Simulation summary

Q: What does r2SCAN meta-GGA give for BaLaAuS3 (space group Pnma)?
A: The cell volume per atom is 30.4 Å3/atom.

Q: What does r2SCAN meta-GGA give for N_i in α-strontium metasilicate?
A: The relaxation volume of one N interstitial is 12.0 Å3 and the change in the cell's net magnetic moment due to a single nitrogen interstitial is 1 Bohr magnetons.

Q: What does r2SCAN meta-GGA give for barium orthophosphate (Ba3(PO4)2) (space group R-3m)?
A: The cell volume per atom is 14.7 Å3/atom.
In experiments on it, the volume is 14.64 Å³/atom (diffraction).

Task: estimate the r2SCAN meta-GGA result for Co2PdSe4 (space group Fd-3m).
Answer: density ρ 7.05 g/cc, formation energy with respect to competing phases 8 meV/atom, cohesion energy 3.73 eV per atom and DOS at the Fermi level 0.45 per eV per atom

Q: What does the study of adsorption in HSE06 (starting from r2SCAN's structures) give for a lanthanum hafnium oxide pyrochlore(110) slab?
A: The adsorption energy E_ads of F at the HSE06 level is -1.689 eV.

Q: What does r2SCAN meta-GGA give for yttrium carbodiimide (Y2(CN2)3) (space group C2/m)?
A: The cell volume per atom is 12.7 Å3/atom.

Q: What does r2SCANh give for Ba8Pt8Te8SeO47 (space group P1)?
A: The net magnetization is 0.00 μB per atom.

Q: What does DD-RSH-CAM give for VBO4 (space group I-4)?
A: The calculated band-gap energy is 6.65 eV.

Task: estimate the r2SCAN meta-GGA result for Ti5Co2Zn4 (space group Pbam).
Answer: Wulff shape elongation 1, degree of flatness of the equilibrium particle shape 1.025, dominant facet family's share of the equilibrium crystal shape (ECS) area 14 %, area-weighted mean surface energy from the Wulff construction 2.04 J/m², formation energy ΔE_f for a 5 nm crystallite -0.079 eV per atom and sphericity of the Wulff shape 0.96

Task: estimate the r2SCAN meta-GGA result for LuPtP (space group Pnma).
Answer: density ρ 12.86 g/cc, cohesion energy 5.82 eV per atom and DOS at the Fermi level 0.09 per eV per atom

Task: estimate the HSE06 hybrid DFT result for aluminum monoselenide (AlSe) (space group R3m).
Answer: net magnetization 0.00 μB per atom

Task: estimate the r2SCAN meta-GGA result for the (021) surface of Y5Ni2Te2 (space group Cmcm) (no spin).
Answer: surface energy 0.82 J/m²

Q: What does r2SCAN+rVV10 give for CeHf2N4 (space group Pnma)?
A: The shear modulus is 111 GPa and the tensile modulus is 281 GPa.

Task: estimate the r2SCAN+rVV10 result for a Hf2TaMn3(21-30) slab (space group P63/mmc).
Answer: WF 3.98 eV

Q: What does r2SCAN meta-GGA give for Zr6AlAs2 (space group P-62m)?
A: The net magnetization is 0.00 μB per atom.

Q: What does r2SCAN, against HSE06's band edges give for Zn_Ge in Bi2Ge3O9 (space group P63/m)?
A: The donor level below the CBM is 3.81 eV and the energy separation between the deepest defect level and the nearest band edge is 1.52 eV.

Task: estimate the the study of a defect (r2SCAN+rVV10, along one configuration coordinate) result for Ge_Se in Sb16Se21S3 (space group P-1).
Answer: FWHM of the defect emission band at 300 K 0.33 eV and Huang–Rhys parameter S of the defect center 29.0

Task: estimate the HSE06+D3 result for indium monosulfide (InS) (space group P63/mmc).
Answer: E_f -0.63 eV per atom
Experimentally, InS (Pnnm) has a formation enthalpy of -140.6 kJ/mol (298 K).

Task: estimate the r2SCAN meta-GGA result for the (211) surface of LiRu3Al4 (space group Im-3m).
Answer: WF 4.00 eV

Task: estimate the r2SCAN+rVV10 result for Ruddlesden-Popper Sr2ZrO4.
Answer: E_f -3.45 eV per atom

Q: What does r2SCAN meta-GGA give for La3MgCu3 (space group Cmcm)?
A: The net magnetization is 0.00 μB per atom.

Q: What does HSE06 hybrid DFT give for PbGaO(BO3) (space group Pnma)?
A: The calculated band-gap energy is 4.51 eV.

Q: What does HSE06 hybrid DFT give for Ag2CdSnTe2Se2 (space group C2)?
A: The hole Fermi surface complexity factor (HSE06) is 0.8, the smallest principal hole effective mass (HSE06) is 0.53 m0, the largest principal hole effective mass (HSE06) is 0.75 m0, the minimum same-k energy spacing between the topmost valence band and the next near the valence band maximum in HSE06 is 0.06 eV, the assured N_v*K* for holes (HSE06) is 0.8 and the assured hole DOS mass m_dh calculated with the HSE06 hybrid functional is 0.53 m0.

Q: What does r2SCAN+rVV10 give for Mg3Si2O5(OH)4 (space group P31m)?
A: The separation between the STH level and the top of the valence band is 2.33 eV and the stabilisation energy of the self-trapped hole relative to the delocalised hole is 0.929 eV.

Q: What does r2SCAN+rVV10 give for realgar (arsenic(II) sulfide) (space group P21/c)?
A: The shear modulus is 9 GPa and the tensile modulus is 22 GPa.

Q: What does DFT-LDA give for a Hf6C(11-21) slab (space group P-31m)?
A: The surface energy is 2.15 J/m².

Q: What does r2SCAN meta-GGA give for H_i in cubic Laves phase PrPt2 (remark: 4f moments left out)?
A: The interstitial hydrogen binding energy is -0.43 eV, the relaxation volume of one H interstitial is 5.0 Å3 and the change in the cell's net magnetic moment due to a single hydrogen interstitial is 0.00 Bohr magnetons.

Q: What does DFT (PBEsol) give for Cu2HgSnSe2S2 (space group C2) (compare: mixture)?
A: The V_0 (PBEsol) is 22.41 Å3/atom and the E_form at the PBEsol level is -0.289 eV per atom.

Q: What does r2SCAN meta-GGA give for alpha-magnesium sulphate (spin-paired calculation)?
A: The E_f is -2.12 eV per atom.
Experimentally, MgSO4 (Cmcm) has a formation enthalpy of -1284.9 kJ/mol (298 K).

Task: estimate the r2SCAN+rVV10 result for BiInS (space group C2/m).
Answer: density ρ 6.57 g/cc, formation energy with respect to competing phases 49 meV/atom and cohesion energy 3.17 eV per atom

Q: What does r2SCAN meta-GGA give for Cu2HfSe3 (space group C2/m)?
A: The shear modulus is 26 GPa and the tensile modulus is 68 GPa.

Task: estimate the r2SCAN meta-GGA result for Er6Ag2In (space group Immm).
Answer: shear modulus 21 GPa and tensile modulus 56 GPa